crystal & space group & case & theory & remark & result & experiment \\
\hline
(111)-oriented Si-I surface & - & 9.5 Å layer with hydrogen surface passivation & HSE06@PBE & - & electron affinity 3.42 eV & - \\
(0001)-oriented C40 NbSi$_{2}$ surface & P6$_{2}$22 & 10.9 Å thin film & r²SCAN & - & calculated band gap 0.00 eV & bulk NbSi2 (P6222): band gap = 0 eV (a metal, no gap) \\
fergusonite YNbO4 & C2/c & N substituting for O (3-fold site), 12.5% N & HSE06@PBE & - & calculated widest gap near the Fermi level 2.597 eV; calculated gap between filled and empty levels 1.841 eV; net spin moment of the cell 1 μB; largest spin moment on one atom 0.250 μB & undoped YNbO4 (C2/c): band gap = 4.1 eV \\
GeSb$_{2}$Se$_{2}$Te$_{2}$ & R3m & 2D sheet, 2 monolayers & rev-vdW-DF2 & - & mean distance to the nearest neighbour 2.872 Å; height between the outermost atoms 24.11 Å; mean spacing of the layers 13.41 Å & - \\
cubic Sc2O3 & Ia-3 & neutral Sc vacancy (site 1 of 2), 40-atom cell, Sc-rich & MACE-MPA-0 (machine-learned potential) & - & defect formation energy 12.11 eV & - \\
Si7Ge & P-43m & - & GFN1-xTB (tight binding) & - & calculated widest gap near the Fermi level 0.233 eV; calculated gap between filled and empty levels 0.233 eV & - \\
AuInSeTe & R3m & Hg$_\text{In}$, substitution level 1/7 & GGA-PBE & doubtful & density of states within about 0.4 eV of the Fermi level 0.240 states/eV per atom & - \\
AlV$_{2}$Re & Fm-3m & - & PET-OMAD-S (machine-learned potential) & - & volume 13.6 Å³/atom & - \\
PtCo$_{3}$Al$_{4}$ & P4/mmm & - & GGA-PBE & - & volume 12.4 Å³/atom & - \\
FeCo$_{2}$Si$_{6}$ & P-3m1 & - & GGA-PBEsol & without LO-TO splitting & top optical phonon 386 cm-1 & - \\
anatase TiO2 & I41/amd & (110) surface, 4.0 Å film & PET-OMat-S (machine-learned potential) & - & surface energy 1.42 J/m2 & TiO2 (anatase, I41/amd): mean surface energy = 0.74 J/m² (anhydrous surface) \\
Mg3Zn2O5 & R-3m & neutral Mg vacancy (site 1 of 2), 40-atom cell & GGA-PBEsol & - & mean outward shift of the defect site's first shell of neighbours 0.135 Å; largest shift of a host atom 0.173 Å & - \\